DFT results

Q: What does DFT (PBEsol) give for cubic Hf4CN3 (space group Pm-3m)?
A: The compression modulus is 285 GPa.

Q: What does DFT (PBEsol) give for vacancy-ordered double perovskite Cs2PtCl6 (space group Fm-3m)?
A: The compression modulus is 12 GPa.

As measured, WC (P-6m2) has a bulk modulus of 384 GPa (WC-type (Bh), given as compressive modulus).
Task: estimate the PET-OMAD-S (machine-learned potential) result for hexagonal tungsten carbide.
Answer: compression modulus 369 GPa

Q: What does PET-OMAD-S (machine-learned potential) give for MoW2 (space group I4/mmm) (on the lattice of NbW2)?
A: The compression modulus is 242 GPa.

Task: estimate the DFT (PBEsol) result for hexagonal LiPt5 (space group P6/mmm).
Answer: compression modulus 187 GPa

Q: What does DFT (PBEsol) give for Mg4Ag3Au (space group Im-3m)?
A: The compression modulus is 78 GPa.

Experimentally, Be (P63/mmc) has a bulk modulus of 112 GPa (polycrystal, 298 K).
Task: estimate the DFT (PBEsol) result for hexagonal Be (beryllium) (space group P63/mmc).
Answer: compression modulus 124 GPa

Task: estimate the DFT (PBEsol) result for ZrMoN (space group P3m1).
Answer: compression modulus 224 GPa

In experiments on unstrained AlSb (F-43m), the bulk modulus is 59.2 GPa.
Task: estimate the DFT (PBEsol) result for AlSb (aluminum antimonide) (biaxially strained by -3% in the (110) plane).
Answer: compression modulus 63 GPa

When KBr (Fm-3m) is measured, the bulk modulus is 15.2 GPa (295 K, average of room-temperature measurements in Landolt-Börnstein).
Q: What does DFT (LDA) give for NaCl-type potassium bromide?
A: The compression modulus is 21 GPa.

In the lab, PbTe (Fm-3m) shows a bulk modulus of 38.9 GPa (NaCl-type, 298 K, X-ray diffraction).
Task: estimate the DFT (PBE) result for altaite (lead telluride).
Answer: compression modulus 40 GPa

Experimentally, VNb (alloy, Im-3m) has a bulk modulus of 153.8 GPa (from elastic constants measured by in-situ neutron diffraction).
Task: estimate the DFT (PBEsol) result for cubic VNb (space group Pm-3m).
Answer: compression modulus 186 GPa

Measurements on Ag (Fm-3m) find a bulk modulus of 101 GPa (fcc, 298 K).
Task: estimate the DFT (PBEsol) result for Ag (silver).
Answer: compression modulus 119 GPa

In experiments on Ca (fcc, Fm-3m) at ambient pressure, the bulk modulus is 17 GPa.
Task: estimate the PET-OMAD-S (machine-learned potential) result for fcc Ca (space group Fm-3m) (at 6 GPa).
Answer: compression modulus 34 GPa

In experiments on RbF (NaCl structure, Fm-3m) at ambient pressure, the bulk modulus is 26.2 GPa (298 K, adiabatic).
Task: estimate the PET-OMAD-S (machine-learned potential) result for rock-salt RbF (space group Fm-3m) (at 3 GPa).
Answer: compression modulus 43 GPa

In experiments on Sn (tetragonal, I41/amd), the bulk modulus is 57 GPa (isothermal).
Q: What does DFT (PBEsol) give for hexagonal Sn (tin) (space group P63/mmc)?
A: The compression modulus is 42 GPa.

In experiments on GaP (F-43m), the bulk modulus is 88.7 GPa.
Task: estimate the PET-OMAD-S (machine-learned potential) result for zinc-blende GaP (space group F-43m).
Answer: compression modulus 78 GPa

Task: estimate the DFT (PBEsol) result for CuPt-ordered In0.5Ga0.5P.
Answer: compression modulus 73 GPa

In the lab, GaSb (F-43m) shows a bulk modulus of 56.35 GPa (zincblende, single crystal, 300 K).
Task: estimate the DFT (PBEsol) result for GaSb (gallium antimonide).
Answer: compression modulus 51 GPa

Q: What does PET-OMat-S (machine-learned potential) give for hexagonal InCu2Sb (space group P-6m2)?
A: The compression modulus is 81 GPa.

In the lab, unstrained BaTe (Fm-3m) shows a bulk modulus of 35.8 GPa.
Task: estimate the DFT (PBEsol) result for rock-salt BaTe (space group Fm-3m) (-2% biaxial strain in the (110) plane).
Answer: compression modulus 36 GPa

Measurements on TiC (Fm-3m) find a bulk modulus of 242 GPa (cubic, polycrystal, 293 K).
Task: estimate the DFT (PBEsol) result for rocksalt titanium carbide (space group Fm-3m).
Answer: compression modulus 267 GPa

Task: estimate the PET-OMat-S (machine-learned potential) result for tetragonal GaYN2 (space group P-4m2).
Answer: compression modulus 120 GPa

Task: estimate the DFT (PBEsol) result for tetragonal YAg2 (space group I4/mmm).
Answer: compression modulus 88 GPa

Q: What does DFT (PBEsol) give for stannite Cu2ZnGeS4 (space group I-42m)?
A: The compression modulus is 86 GPa.

Task: estimate the PET-OMat-S (machine-learned potential) result for tetragonal ZrV2C3 (space group I4/mmm).
Answer: compression modulus 240 GPa

Q: What does DFT (PBEsol) give for tetragonal AlB3N4 (space group P-4m2) (biaxially strained by -1.5% in the (100) plane)?
A: The compression modulus is 353 GPa.

Q: What does PET-OMAD-S (machine-learned potential) give for trigonal Al3PAs2 (space group P3m1)?
A: The compression modulus is 72 GPa.

Q: What does DFT (LDA) give for Cu3Au-type Pt3Pb?
A: The compression modulus is 222 GPa.

Task: estimate the DFT (PBE) result for K4ICl3 (space group Pm-3m).
Answer: compression modulus 14 GPa

Q: What does PET-OMAD-S (machine-learned potential) give for tetragonal ordered Zr0.5Ti0.5NiSn (space group P-4m2)?
A: The compression modulus is 121 GPa.

As measured, BaFCl (P4/nmm) at ambient pressure has a bulk modulus of 44 GPa (single crystal, 298 K, ultrasonic pulse echo and Brillouin scattering).
Task: estimate the DFT (PBEsol) result for zhangpeishanite (BaFCl) (3 GPa).
Answer: compression modulus 62 GPa